Calculated properties

| formula | symmetry | case | functional | remark | result | expt. |
|---|---|---|---|---|---|---|
| GaAl6Sb7 | I-4m2, No. 119 | +0.5% isotropic strain within the (001) plane | PBEsol | - | strain along the (001) plane normal -0.501 % | - |
| Tl2SbBi | P4/mmm, No. 123 | 6 GPa | PBE+D3(BJ) | doubtful | total density of states (TDOS) at EF 0.445 states/eV per atom; average band velocity magnitude at EF 7.182 10⁵ m/s | - |
| LaYTi2O6 | P4/mmm, No. 123 | - | PBE | - | electronic density of states near the Fermi level (within about 0.2 eV) 0.428 states/eV per atom | - |
| MnNiPt2O6 | Pbam, No. 55 | - | r2SCAN | - | net magnetization 0.00 μB/atom | - |
| ordered GaSe0.5S0.5 | - | ultrathin sheet, in-plane εxx = εyy = -2% | HSE03 | doubtful | electron affinity 3.56 eV | - |
| SnGe3Si2P8 | Pm | - | PBEsol | - | volume per atom 21.5 A^3/atom | - |
| thenardite (sodium sulphate) | Fddd, No. 70 | - | r2SCAN | - | maximum distance from Na to its first-shell neighbors 2.487 Å | - |
| Ca3SO6 | P2_1/m, No. 11 | - | MACE-MPA-0 (machine-learned potential) | doubtful: it includes the strain energy of another functional's geometry | formation enthalpy -2.59 eV/atom | - |
| Ta2Mo4Co7 | R3m, No. 160 | - | MACE-MPA-0 (machine-learned potential) | - | volume per atom 13.0 A^3/atom | - |
| Cu2Cr3GaO8 | R-3m | - | PBE+U | - | net magnetization 0.50 μB/atom | - |
| AgAlSSe | R3m, No. 160 | - | r2SCAN | - | wavenumber of the lowest-lying optical phonon at the Brillouin zone centre (negative if imaginary) 44.00 1/cm | - |
| SrAl2ZrO6 | I-42m, No. 121 | 5 GPa | GLLB-SC | - | calculated band gap Eg 5.52 eV | - |
| GaAl2B2N5 | R3m | -3.6% uniaxial strain along [0001], other dimensions held | SevenNet-l3i5 (machine-learned potential) | - | strain energy per atom 21.49 meV per atom; uniaxial normal stress (compression negative) -21.80 GPa | - |
| ordered Mg0.4Zn0.6O | R3m, No. 160 | - | MACE-MPA-0 (machine-learned potential) | - | second-order elastic constant C44 38.01 GPa; νH 0.339; longitudinal sound velocity vl (polycrystalline) 6.492 km/s; polycrystalline transverse sound velocity 3.201 km/s; θD from the mean sound velocity 462.9 K | - |
| anatase-type zirconium dioxide | - | - | LDA | - | calculated smallest valence-to-conduction band gap at the same k-point 4.065 eV | ZrO2 (monoclinic, P21/c): smallest direct gap = 5.3 eV (electron energy loss spectroscopy) |
| AgGaS2 | P-4m2 | - | PET-OMAD-S (machine-learned potential) | - | energy relative to the Pmn21 phase -64.49 meV per atom | - |